Crystal & Symmetry & System & expt. & Method & Remark & Result \\
\hline
RbZnHTe & P2$_{1}$/m & - & - & an optimally tuned hybrid (PBE-based) & - & tuned short-range exact-exchange mixing parameter 34.9 %; Wannier function spread (tuning orbital) 3.33 Å² \\
Ca$_{12}$Gd$_{5}$AlTa$_{6}$O$_{36}$ & P-1 & - & - & DFT (r2SCAN) & the magnetic order is undecided & maximum magnetic moment on an individual atom 6.83 Bohr magnetons; spontaneous magnetization 0.52 T \\
Pt4CdTlB2 & I-42m & face: (0 0 1) & - & PBEsol, with faces that a learned potential relaxed and DFT didn't & - & nanoparticle formation energy ΔE$_{f}$ at a size of 5 nm, using slab models relaxed only with a machine-learned interatomic potential 0.018 eV per atom \\
MgNi$_{2}$Sn intermetallic & Fm-3m & - & volume 14.17 Å³/atom (diffraction) & hybrid DFT (HSE06) & - & mean atomic volume 14.2 Å3/atom \\
Mg$_{4}$Co$_{2}$Rh$_{5}$As$_{3}$P$_{3}$ & P4/mmm & - & - & DFT (r2SCAN) & - & ρ 7.11 g/cc; E$_{compound}$ − E$_{competing}$ phases 70 meV/atom; cohesive energy (E$_{coh}$) 4.33 eV per atom; total density of states (TDOS) at E$_{F}$ 0.28 per eV per atom \\
BiIn$_{2}$O$_{3}$F$_{3}$ & P-1 & (10-1) slab & - & DFT (r2SCAN) & - & surface energy σ 0.73 J/m2 \\
V6Si7As5 & Cmm2 & - & - & DFT (r2SCAN) & - & mean atomic volume 14.1 Å3/atom \\
Pd$_{5}$AgAu$_{3}$In intermetallic & P4/nmm & (100) slab & - & DFT (r2SCAN) & - & surface energy σ 1.36 J/m2 \\
Mg4Ta6Mo6Ge2C9 & C2/m & - & - & r2SCAN-L & - & spontaneous magnetization 0.00 T; magnitude of the spin polarisation P at the Fermi energy 0.00 % \\
barium lutetium selenide (BaLu$_{2}$Se$_{4}$) & Pnma & - & volume 27.54 Å³/atom (293 K, diffraction) & DFT (r2SCAN) & - & mean atomic volume 28.0 Å3/atom \\
Zn$_{2}$TeO$_{5}$ & Cmcm & (010) slab & - & DFT (r2SCAN) & - & ionisation energy 7.95 eV \\
La$_{4}$Rh$_{2}$Au intermetallic & I-42d & - & - & r2SCAN+rVV10 & - & compression modulus 61 GPa \\
FeCo$_{2}$NiPt$_{2}$ intermetallic & Cmmm & - & - & DFT (r2SCAN) & - & magnetic moment per atom 1.42 μB per atom \\
K$_{2}$MgP$_{2}$S$_{6}$ & P2$_{1}$/c & $\mathrm{Ca_{K}}$ & - & the study of a defect in HSE06 (with r2SCAN+rVV10's lattice and size correction) & - & HSE06 donor ionization energy 1.36 eV; HSE06 defect acceptor level above the VBM 2.86 eV; depth of the deepest CTL from the closest band edge (HSE06 hybrid functional) 1.36 eV \\
Cu16In8Al7TcS32 & #81 & - & - & r2SCANh & - & calculated band gap E$_{g}$ 1.54 eV \\
Na$_{2}$GeSe$_{3}$ & P2$_{1}$/c & - & - & r2SCAN+rVV10 & - & magnetic moment per atom 0.00 μB per atom \\
H$_{2}$SiCO & Pnma & - & - & hybrid DFT (HSE06) & - & calculated smallest direct band-gap energy E$_{g}$,dir 6.09 eV \\
sodium bismuth oxide (NaBiO$_{3}$) & R-3c & - & NaBiO3 (R-3): band gap 2.6 eV & hybrid DFT (HSE06) & - & calculated band gap E$_{g}$ 2.65 eV \\
cobalt vanadium oxide (CoVO$_{4}$) & Cmcm & - & - & r2SCANh & - & mean atomic volume 10.5 Å3/atom \\
tantalum iron silicide (Ta$_{4}$FeSi) & P4/mcc & (210) slab & - & DFT (r2SCAN) & - & surface energy σ 2.98 J/m2 \\
TiSi(P2O7)2 & P-3 & - & - & hybrid DFT (HSE06) & - & calculated smallest direct band-gap energy E$_{g}$,dir 5.09 eV \\
CaCdIn(OH)S3 & R-3m & - & - & HSEsol & - & calculated band gap E$_{g}$ 2.18 eV \\
Pt$_{2}$SbP$_{7}$F$_{24}$ & R3m & - & - & HSE06+D3 & - & mean atomic volume 16.7 Å3/atom \\
nickel iron oxide (Ni$_{11}$Fe$_{2}$O$_{14}$) & P-1 & - & - & r2SCAN+U & - & magnetic moment per atom 0.30 μB per atom \\
SrPbS4 & P4/nbm & - & - & rev-vdW-DF2 & - & ρ 4.95 g/cc; E$_{compound}$ − E$_{competing}$ phases 23 meV/atom \\
indium aluminum antimonide (InAl$_{2}$Sb$_{3}$) & Imm2 & - & - & r2SCAN+rVV10 & - & shear modulus G 29 GPa; Young's modulus of elasticity 73 GPa \\
CaRhAl intermetallic & Pnma & (101) slab & - & RPBE & - & ΔE$_{ads}$ of undissociated N$_{2}$ at the RPBE level -0.30 eV \\
Nd7B8C8Te2SeS2 & P1 & - & - & r2SCAN+rVV10 & - & compression modulus 113 GPa \\
LaPr2BiO4I4 & P4mm & - & - & the study of doping limits (r2SCAN+rVV10, against HSE06's band edges) & - & n-type Fermi-level limit below E$_{C}$ 0.95 eV \\
B20 RuGe & P2$_{1}$3 & (210) slab & - & DFT (r2SCAN) & - & surface energy σ 1.80 J/m2 \\
MoSn$_{15}$Ge$_{32}$Si$_{16}$ & P-4 & - & - & DFT (r2SCAN) & - & magnetic moment per atom 0.00 μB per atom \\
PbScIn$_{9}$Hf(BO$_{3}$)$_{12}$ & P3 & - & - & DFT (r2SCAN) & - & compression modulus 151 GPa \\